Computed values

Calculations on zinc-blende Si0.5Ge0.5 (+3.6% shear deformation between [110] and [001]) with DFT-r2SCAN yield a total energy per atom referenced to zero strain of 6.638 meV/atom and a shear stress τ of 2.770 GPa.
Calculations on a two-dimensional crystal of ordered W0.5Mo0.5S2 (+3.2% uniaxial strain along the shortest lattice vector, other dimensions fixed) with PET-OMat-S+D3(BJ) (machine-learned potential) yield a wavenumber of the lowest-lying optical phonon at the Brillouin zone centre (negative if imaginary) of 142.8 1/cm.
With DFT (LDA), we obtain for Al7PAs5Sb (space group R3m) a mh* (harmonic average over directions) of 0.302 mₑ.
With revPBE, we obtain for CoSi (space group P63/mmc) (remark: doubtful: it includes the strain energy of another functional's geometry) a ΔE relative to P213 of 674.3 meV/atom.
With r2SCAN+D3(BJ), we obtain for Sn2HfS6 (tin hafnium sulfide) (space group P-3m1) (biaxially strained by -2% in the (0001) plane) a cell length a of 3.572 Å, a unit-cell parameter c of 17.96 Å, a D_calc of 5.088 g/cm³, a mean distance to the closest neighbouring atom of 2.538 Å, a d_min(Hf–first shell) of 2.524 Å and a maximum first-shell Hf–neighbour separation r_max of 2.524 Å.
Calculations on PtNiGeSi (space group P21/m) (biaxially strained by -0.75% in the (100) plane) with DFT-PBE yield a cell length a of 5.528 Å, a b-axis lattice constant of 3.525 Å, a unit-cell parameter c of 5.950 Å, a D_calc of 10.15 g/cm³, a mean distance to the closest neighbouring atom of 2.358 Å and a d_min(Si–first shell) of 2.279 Å.
With PET-OMat-S (machine-learned potential), we obtain for Fe3SeO6 (space group R3) (remark: without LO-TO splitting) a maximum zone-center phonon frequency (no LO-TO splitting) of 642 1/cm.
Calculations on ZnPtF6 (zinc platinum fluoride) (space group R-3m) with DFT-PBE yield an atomic volume of 20 A^3/atom. Measurements on ZnPtF6 (R-3) find a volume of 12.37 Å³/atom (diffraction).